beta-O$_{7}$Si$_{2}$Y$_{2}$, temperature: 300 by r2SCAN -> lattice thermal conductivity along the most conductive direction at 300 K (BTE, r2SCAN) 10.76 W/(m·K), directionally averaged lattice thermal conductivity κ$_{l}$ at 300 K for a monoisotopic composition (Peierls–Boltzmann equation, r2SCAN) 8.43 W/(m·K), four-phonon scattering fraction for heat-carrying modes at 300 K from the Boltzmann transport equation with r2SCAN 15.6 %, Λ$_{50}$ at 300 K (phonon BTE, r2SCAN) 39.5 nm, a-axis lattice thermal conductivity at 300 K (r2SCAN, phonon BTE) 10.72 W/(m·K), lattice contribution to the thermal conductivity along b at 300 K (Boltzmann transport, r2SCAN meta-GGA) 6.23 W/(m·K) [measured: thermal conductivity = 6.5 W/(m K) (polycrystal, 295 K, TDTR on single grains)]
trigonal AsBaCs$_{4}$O$_{12}$Sb$_{3}$Sr$_{3}$ (space group P3) by r2SCAN -> lattice thermal conductivity along the most conductive direction at 300 K (BTE, r2SCAN) 1.41 W/(m·K)
RaPbDyTaO6 (space group P21/c), temperature: 300 by r2SCAN -> lattice thermal conductivity along the most conductive direction at 300 K (BTE, r2SCAN) 1.54 W/(m·K), directionally averaged lattice thermal conductivity κ$_{l}$ at 300 K for a monoisotopic composition (Peierls–Boltzmann equation, r2SCAN) 1.33 W/(m·K), four-phonon scattering fraction for heat-carrying modes at 300 K from the Boltzmann transport equation with r2SCAN 11.9 %, Λ$_{50}$ at 300 K (phonon BTE, r2SCAN) 10.9 nm, a-axis lattice thermal conductivity at 300 K (r2SCAN, phonon BTE) 1.44 W/(m·K), lattice contribution to the thermal conductivity along b at 300 K (Boltzmann transport, r2SCAN meta-GGA) 1.29 W/(m·K)
cubic AsRhZr (space group F-43m), temperature: 300 by r2SCAN -> lattice thermal conductivity along the most conductive direction at 300 K (BTE, r2SCAN) 23.17 W/(m·K), directionally averaged lattice thermal conductivity κ$_{l}$ at 300 K for a monoisotopic composition (Peierls–Boltzmann equation, r2SCAN) 23.67 W/(m·K), four-phonon scattering fraction for heat-carrying modes at 300 K from the Boltzmann transport equation with r2SCAN 6.7 %, Λ$_{50}$ at 300 K (phonon BTE, r2SCAN) 44.9 nm, a-axis lattice thermal conductivity at 300 K (r2SCAN, phonon BTE) 23.17 W/(m·K), lattice contribution to the thermal conductivity along b at 300 K (Boltzmann transport, r2SCAN meta-GGA) 23.17 W/(m·K)
hexagonal Al$_{5}$C$_{3}$N (space group P6$_{3}$/mmc) by r2SCAN -> lattice thermal conductivity along the most conductive direction at 300 K (BTE, r2SCAN) 16.07 W/(m·K)
monoclinic SbSe$_{2}$Tl (space group P2$_{1}$/m) by r2SCAN+rVV10 -> lattice thermal conductivity along the most conductive direction at 300 K (BTE, r2SCAN) 1.05 W/(m·K)
Lu2CrTh3O12 (space group Cm) by r2SCAN -> lattice thermal conductivity along the most conductive direction at 300 K (BTE, r2SCAN) 2.62 W/(m·K)
Tl3AsSe3 (space group P213), temperature: 300 by r2SCAN+rVV10 -> lattice thermal conductivity along the most conductive direction at 300 K (BTE, r2SCAN) 0.30 W/(m·K), directionally averaged lattice thermal conductivity κ$_{l}$ at 300 K for a monoisotopic composition (Peierls–Boltzmann equation, r2SCAN) 0.30 W/(m·K), four-phonon scattering fraction for heat-carrying modes at 300 K from the Boltzmann transport equation with r2SCAN 16.2 %, Λ$_{50}$ at 300 K (phonon BTE, r2SCAN) 7.3 nm, a-axis lattice thermal conductivity at 300 K (r2SCAN, phonon BTE) 0.30 W/(m·K), lattice contribution to the thermal conductivity along b at 300 K (Boltzmann transport, r2SCAN meta-GGA) 0.30 W/(m·K) [measured: Tl3AsSe3 (hexagonal, R3m): thermal conductivity = 0.35 W/(m K) (single crystal, 300 K)]
trigonal Bi$_{2}$Mg$_{2}$Pb (space group P-3m1), temperature: 300 by r2SCAN+rVV10 -> lattice thermal conductivity along the most conductive direction at 300 K (BTE, r2SCAN) 0.81 W/(m·K), directionally averaged lattice thermal conductivity κ$_{l}$ at 300 K for a monoisotopic composition (Peierls–Boltzmann equation, r2SCAN) 0.81 W/(m·K), four-phonon scattering fraction for heat-carrying modes at 300 K from the Boltzmann transport equation with r2SCAN 16.0 %, Λ$_{50}$ at 300 K (phonon BTE, r2SCAN) 17.1 nm, a-axis lattice thermal conductivity at 300 K (r2SCAN, phonon BTE) 0.80 W/(m·K), lattice contribution to the thermal conductivity along b at 300 K (Boltzmann transport, r2SCAN meta-GGA) 0.80 W/(m·K)
tetragonal Ag$_{2}$AlBiO$_{12}$Te$_{2}$Zn$_{2}$ (space group I4$_{1}$/acd), temperature: 300 by r2SCAN -> lattice thermal conductivity along the most conductive direction at 300 K (BTE, r2SCAN) 1.84 W/(m·K), directionally averaged lattice thermal conductivity κ$_{l}$ at 300 K for a monoisotopic composition (Peierls–Boltzmann equation, r2SCAN) 1.70 W/(m·K), four-phonon scattering fraction for heat-carrying modes at 300 K from the Boltzmann transport equation with r2SCAN 10.5 %, Λ$_{50}$ at 300 K (phonon BTE, r2SCAN) 38.1 nm, a-axis lattice thermal conductivity at 300 K (r2SCAN, phonon BTE) 1.84 W/(m·K), lattice contribution to the thermal conductivity along b at 300 K (Boltzmann transport, r2SCAN meta-GGA) 1.84 W/(m·K)
BiGeTe3 (space group R-3), temperature: 300 by r2SCAN+rVV10 -> lattice thermal conductivity along the most conductive direction at 300 K (BTE, r2SCAN) 2.48 W/(m·K), directionally averaged lattice thermal conductivity κ$_{l}$ at 300 K for a monoisotopic composition (Peierls–Boltzmann equation, r2SCAN) 1.93 W/(m·K), four-phonon scattering fraction for heat-carrying modes at 300 K from the Boltzmann transport equation with r2SCAN 8.2 %, Λ$_{50}$ at 300 K (phonon BTE, r2SCAN) 46.2 nm, a-axis lattice thermal conductivity at 300 K (r2SCAN, phonon BTE) 2.48 W/(m·K), lattice contribution to the thermal conductivity along b at 300 K (Boltzmann transport, r2SCAN meta-GGA) 2.48 W/(m·K)
orthorhombic AgAs$_{2}$Se$_{6}$TlZn$_{2}$ (space group I222), temperature: 300 by r2SCAN -> lattice thermal conductivity along the most conductive direction at 300 K (BTE, r2SCAN) 0.35 W/(m·K), directionally averaged lattice thermal conductivity κ$_{l}$ at 300 K for a monoisotopic composition (Peierls–Boltzmann equation, r2SCAN) 0.32 W/(m·K), four-phonon scattering fraction for heat-carrying modes at 300 K from the Boltzmann transport equation with r2SCAN 20.8 %, Λ$_{50}$ at 300 K (phonon BTE, r2SCAN) 1.5 nm, a-axis lattice thermal conductivity at 300 K (r2SCAN, phonon BTE) 0.28 W/(m·K), lattice contribution to the thermal conductivity along b at 300 K (Boltzmann transport, r2SCAN meta-GGA) 0.31 W/(m·K)
Zn3InPS3 (space group R3m), temperature: 300 by r2SCAN+rVV10 -> lattice thermal conductivity along the most conductive direction at 300 K (BTE, r2SCAN) 18.74 W/(m·K), directionally averaged lattice thermal conductivity κ$_{l}$ at 300 K for a monoisotopic composition (Peierls–Boltzmann equation, r2SCAN) 18.56 W/(m·K), four-phonon scattering fraction for heat-carrying modes at 300 K from the Boltzmann transport equation with r2SCAN 14.0 %, Λ$_{50}$ at 300 K (phonon BTE, r2SCAN) 295.9 nm, a-axis lattice thermal conductivity at 300 K (r2SCAN, phonon BTE) 17.74 W/(m·K), lattice contribution to the thermal conductivity along b at 300 K (Boltzmann transport, r2SCAN meta-GGA) 17.74 W/(m·K)
GeSiB5 (space group Cm), temperature: 300 by r2SCAN+rVV10 -> lattice thermal conductivity along the most conductive direction at 300 K (BTE, r2SCAN) 73.99 W/(m·K), directionally averaged lattice thermal conductivity κ$_{l}$ at 300 K for a monoisotopic composition (Peierls–Boltzmann equation, r2SCAN) 78.16 W/(m·K), four-phonon scattering fraction for heat-carrying modes at 300 K from the Boltzmann transport equation with r2SCAN 1.6 %, Λ$_{50}$ at 300 K (phonon BTE, r2SCAN) 582.6 nm, a-axis lattice thermal conductivity at 300 K (r2SCAN, phonon BTE) 64.43 W/(m·K), lattice contribution to the thermal conductivity along b at 300 K (Boltzmann transport, r2SCAN meta-GGA) 73.99 W/(m·K)
Mg2AlF7 (space group P-1), temperature: 300, grain: 20 by r2SCAN -> lattice thermal conductivity along the most conductive direction at 300 K (BTE, r2SCAN) 7.96 W/(m·K), directionally averaged lattice thermal conductivity κ$_{l}$ at 300 K for a monoisotopic composition (Peierls–Boltzmann equation, r2SCAN) 6.75 W/(m·K), four-phonon scattering fraction for heat-carrying modes at 300 K from the Boltzmann transport equation with r2SCAN 5.2 %, Λ$_{50}$ at 300 K (phonon BTE, r2SCAN) 30.2 nm, a-axis lattice thermal conductivity at 300 K (r2SCAN, phonon BTE) 5.44 W/(m·K), lattice contribution to the thermal conductivity along b at 300 K (Boltzmann transport, r2SCAN meta-GGA) 7.27 W/(m·K)
monoclinic CsRbTe$_{3}$Zr (space group P2$_{1}$/c), temperature: 300 by r2SCAN -> lattice thermal conductivity along the most conductive direction at 300 K (BTE, r2SCAN) 0.77 W/(m·K), directionally averaged lattice thermal conductivity κ$_{l}$ at 300 K for a monoisotopic composition (Peierls–Boltzmann equation, r2SCAN) 0.42 W/(m·K), four-phonon scattering fraction for heat-carrying modes at 300 K from the Boltzmann transport equation with r2SCAN 14.8 %, Λ$_{50}$ at 300 K (phonon BTE, r2SCAN) 2.9 nm, a-axis lattice thermal conductivity at 300 K (r2SCAN, phonon BTE) 0.30 W/(m·K), lattice contribution to the thermal conductivity along b at 300 K (Boltzmann transport, r2SCAN meta-GGA) 0.25 W/(m·K)
tetragonal BiCsGeMg$_{3}$ (space group P4/nmm), temperature: 300 by r2SCAN -> lattice thermal conductivity along the most conductive direction at 300 K (BTE, r2SCAN) 3.27 W/(m·K), directionally averaged lattice thermal conductivity κ$_{l}$ at 300 K for a monoisotopic composition (Peierls–Boltzmann equation, r2SCAN) 2.47 W/(m·K), four-phonon scattering fraction for heat-carrying modes at 300 K from the Boltzmann transport equation with r2SCAN 10.1 %, Λ$_{50}$ at 300 K (phonon BTE, r2SCAN) 14.9 nm, a-axis lattice thermal conductivity at 300 K (r2SCAN, phonon BTE) 3.27 W/(m·K), lattice contribution to the thermal conductivity along b at 300 K (Boltzmann transport, r2SCAN meta-GGA) 3.27 W/(m·K)
rhombohedral MgO$_{12}$W$_{6}$ (space group R-3), temperature: 300 by r2SCAN -> lattice thermal conductivity along the most conductive direction at 300 K (BTE, r2SCAN) 14.11 W/(m·K), directionally averaged lattice thermal conductivity κ$_{l}$ at 300 K for a monoisotopic composition (Peierls–Boltzmann equation, r2SCAN) 13.79 W/(m·K), four-phonon scattering fraction for heat-carrying modes at 300 K from the Boltzmann transport equation with r2SCAN 2.1 %, Λ$_{50}$ at 300 K (phonon BTE, r2SCAN) 163.2 nm, a-axis lattice thermal conductivity at 300 K (r2SCAN, phonon BTE) 14.11 W/(m·K), lattice contribution to the thermal conductivity along b at 300 K (Boltzmann transport, r2SCAN meta-GGA) 14.11 W/(m·K)
Al2SiO5 (space group Pnnm), temperature: 300, grain: 20 by r2SCAN -> lattice thermal conductivity along the most conductive direction at 300 K (BTE, r2SCAN) 14.43 W/(m·K), directionally averaged lattice thermal conductivity κ$_{l}$ at 300 K for a monoisotopic composition (Peierls–Boltzmann equation, r2SCAN) 11.29 W/(m·K), four-phonon scattering fraction for heat-carrying modes at 300 K from the Boltzmann transport equation with r2SCAN 6.4 %, Λ$_{50}$ at 300 K (phonon BTE, r2SCAN) 49.5 nm, a-axis lattice thermal conductivity at 300 K (r2SCAN, phonon BTE) 7.43 W/(m·K), lattice contribution to the thermal conductivity along b at 300 K (Boltzmann transport, r2SCAN meta-GGA) 11.81 W/(m·K) [measured: thermal conductivity = 7.57 W/(m K) (andalusite, 298 K, natural)]
rhombohedral C$_{2}$MgSi$_{2}$ (space group R-3m), temperature: 300 by r2SCAN -> lattice thermal conductivity along the most conductive direction at 300 K (BTE, r2SCAN) 61.94 W/(m·K), directionally averaged lattice thermal conductivity κ$_{l}$ at 300 K for a monoisotopic composition (Peierls–Boltzmann equation, r2SCAN) 60.87 W/(m·K), four-phonon scattering fraction for heat-carrying modes at 300 K from the Boltzmann transport equation with r2SCAN 8.0 %, Λ$_{50}$ at 300 K (phonon BTE, r2SCAN) 45.9 nm, a-axis lattice thermal conductivity at 300 K (r2SCAN, phonon BTE) 61.94 W/(m·K), lattice contribution to the thermal conductivity along b at 300 K (Boltzmann transport, r2SCAN meta-GGA) 61.94 W/(m·K)
orthorhombic Ga$_{2}$InP$_{3}$ (space group Cmc2$_{1}$), temperature: 300 by r2SCAN+rVV10 -> lattice thermal conductivity along the most conductive direction at 300 K (BTE, r2SCAN) 47.71 W/(m·K), directionally averaged lattice thermal conductivity κ$_{l}$ at 300 K for a monoisotopic composition (Peierls–Boltzmann equation, r2SCAN) 48.18 W/(m·K), four-phonon scattering fraction for heat-carrying modes at 300 K from the Boltzmann transport equation with r2SCAN 17.5 %, Λ$_{50}$ at 300 K (phonon BTE, r2SCAN) 655.2 nm, a-axis lattice thermal conductivity at 300 K (r2SCAN, phonon BTE) 46.79 W/(m·K), lattice contribution to the thermal conductivity along b at 300 K (Boltzmann transport, r2SCAN meta-GGA) 47.71 W/(m·K)
GeSi (space group P21) by r2SCAN -> lattice thermal conductivity along the most conductive direction at 300 K (BTE, r2SCAN) 34.90 W/(m·K), lattice thermal conductivity enhancement on isotopic purification at 300 K (r2SCAN) 8.2 %
orthorhombic GeO$_{4}$Si (space group Cmmm), temperature: 300, grain: 20 by r2SCAN -> lattice thermal conductivity along the most conductive direction at 300 K (BTE, r2SCAN) 70.01 W/(m·K), directionally averaged lattice thermal conductivity κ$_{l}$ at 300 K for a monoisotopic composition (Peierls–Boltzmann equation, r2SCAN) 56.54 W/(m·K), four-phonon scattering fraction for heat-carrying modes at 300 K from the Boltzmann transport equation with r2SCAN 2.0 %, Λ$_{50}$ at 300 K (phonon BTE, r2SCAN) 65.8 nm, a-axis lattice thermal conductivity at 300 K (r2SCAN, phonon BTE) 42.76 W/(m·K), lattice contribution to the thermal conductivity along b at 300 K (Boltzmann transport, r2SCAN meta-GGA) 49.19 W/(m·K)
orthorhombic CsInRbSb$_{2}$ (space group Pnma), temperature: 300 by r2SCAN+rVV10 -> lattice thermal conductivity along the most conductive direction at 300 K (BTE, r2SCAN) 0.24 W/(m·K), directionally averaged lattice thermal conductivity κ$_{l}$ at 300 K for a monoisotopic composition (Peierls–Boltzmann equation, r2SCAN) 0.22 W/(m·K), four-phonon scattering fraction for heat-carrying modes at 300 K from the Boltzmann transport equation with r2SCAN 18.3 %, Λ$_{50}$ at 300 K (phonon BTE, r2SCAN) 5.8 nm, a-axis lattice thermal conductivity at 300 K (r2SCAN, phonon BTE) 0.23 W/(m·K), lattice contribution to the thermal conductivity along b at 300 K (Boltzmann transport, r2SCAN meta-GGA) 0.24 W/(m·K)
CdZnO2 (space group P3m1) by r2SCAN -> lattice thermal conductivity along the most conductive direction at 300 K (BTE, r2SCAN) 13.37 W/(m·K), directionally averaged lattice thermal conductivity κ$_{l}$ at 300 K for a monoisotopic composition (Peierls–Boltzmann equation, r2SCAN) 12.68 W/(m·K), four-phonon scattering fraction for heat-carrying modes at 300 K from the Boltzmann transport equation with r2SCAN 17.3 %, Λ$_{50}$ at 300 K (phonon BTE, r2SCAN) 29.4 nm, a-axis lattice thermal conductivity at 300 K (r2SCAN, phonon BTE) 13.37 W/(m·K), lattice contribution to the thermal conductivity along b at 300 K (Boltzmann transport, r2SCAN meta-GGA) 13.37 W/(m·K)
CsInAs4 (space group C2), temperature: 300 by r2SCAN+rVV10 -> lattice thermal conductivity along the most conductive direction at 300 K (BTE, r2SCAN) 2.09 W/(m·K), directionally averaged lattice thermal conductivity κ$_{l}$ at 300 K for a monoisotopic composition (Peierls–Boltzmann equation, r2SCAN) 1.36 W/(m·K), four-phonon scattering fraction for heat-carrying modes at 300 K from the Boltzmann transport equation with r2SCAN 13.2 %, Λ$_{50}$ at 300 K (phonon BTE, r2SCAN) 12.7 nm, a-axis lattice thermal conductivity at 300 K (r2SCAN, phonon BTE) 2.08 W/(m·K), lattice contribution to the thermal conductivity along b at 300 K (Boltzmann transport, r2SCAN meta-GGA) 1.44 W/(m·K)
monoclinic AlO$_{4}$Sb (space group P2/c) by r2SCAN -> lattice thermal conductivity along the most conductive direction at 300 K (BTE, r2SCAN) 28.29 W/(m·K), ratio of lattice thermal conductivity to coefficient of linear thermal expansion at 300 K (r2SCAN) 5.06 MW/m
monoclinic N$_{5}$Si$_{4}$ (space group C2/m), temperature: 300 by r2SCAN -> lattice thermal conductivity along the most conductive direction at 300 K (BTE, r2SCAN) 264.71 W/(m·K), directionally averaged lattice thermal conductivity κ$_{l}$ at 300 K for a monoisotopic composition (Peierls–Boltzmann equation, r2SCAN) 147.95 W/(m·K), four-phonon scattering fraction for heat-carrying modes at 300 K from the Boltzmann transport equation with r2SCAN 1.9 %, Λ$_{50}$ at 300 K (phonon BTE, r2SCAN) 351.9 nm, a-axis lattice thermal conductivity at 300 K (r2SCAN, phonon BTE) 73.72 W/(m·K), lattice contribution to the thermal conductivity along b at 300 K (Boltzmann transport, r2SCAN meta-GGA) 264.71 W/(m·K)
orthorhombic Be$_{2}$GeO$_{4}$ (space group Pnma) by r2SCAN -> lattice thermal conductivity along the most conductive direction at 300 K (BTE, r2SCAN) 52.61 W/(m·K), ratio of lattice thermal conductivity to coefficient of linear thermal expansion at 300 K (r2SCAN) 9.29 MW/m
rhombohedral IInPbTe (space group R3m), temperature: 300 by r2SCAN+rVV10 -> lattice thermal conductivity along the most conductive direction at 300 K (BTE, r2SCAN) 0.92 W/(m·K), directionally averaged lattice thermal conductivity κ$_{l}$ at 300 K for a monoisotopic composition (Peierls–Boltzmann equation, r2SCAN) 0.89 W/(m·K), four-phonon scattering fraction for heat-carrying modes at 300 K from the Boltzmann transport equation with r2SCAN 15.0 %, Λ$_{50}$ at 300 K (phonon BTE, r2SCAN) 9.6 nm, a-axis lattice thermal conductivity at 300 K (r2SCAN, phonon BTE) 0.92 W/(m·K), lattice contribution to the thermal conductivity along b at 300 K (Boltzmann transport, r2SCAN meta-GGA) 0.92 W/(m·K)
monoclinic C$_{3}$Si$_{4}$Sr$_{4}$ (space group P2$_{1}$), temperature: 300 by r2SCAN -> lattice thermal conductivity along the most conductive direction at 300 K (BTE, r2SCAN) 1.00 W/(m·K), directionally averaged lattice thermal conductivity κ$_{l}$ at 300 K for a monoisotopic composition (Peierls–Boltzmann equation, r2SCAN) 0.71 W/(m·K), four-phonon scattering fraction for heat-carrying modes at 300 K from the Boltzmann transport equation with r2SCAN 18.8 %, Λ$_{50}$ at 300 K (phonon BTE, r2SCAN) 9.8 nm, a-axis lattice thermal conductivity at 300 K (r2SCAN, phonon BTE) 0.99 W/(m·K), lattice contribution to the thermal conductivity along b at 300 K (Boltzmann transport, r2SCAN meta-GGA) 0.57 W/(m·K)
orthorhombic Mg$_{4}$S$_{6}$Th (space group Cmcm), temperature: 300 by r2SCAN -> lattice thermal conductivity along the most conductive direction at 300 K (BTE, r2SCAN) 3.81 W/(m·K), directionally averaged lattice thermal conductivity κ$_{l}$ at 300 K for a monoisotopic composition (Peierls–Boltzmann equation, r2SCAN) 2.50 W/(m·K), four-phonon scattering fraction for heat-carrying modes at 300 K from the Boltzmann transport equation with r2SCAN 12.0 %, Λ$_{50}$ at 300 K (phonon BTE, r2SCAN) 8.6 nm, a-axis lattice thermal conductivity at 300 K (r2SCAN, phonon BTE) 3.81 W/(m·K), lattice contribution to the thermal conductivity along b at 300 K (Boltzmann transport, r2SCAN meta-GGA) 1.75 W/(m·K)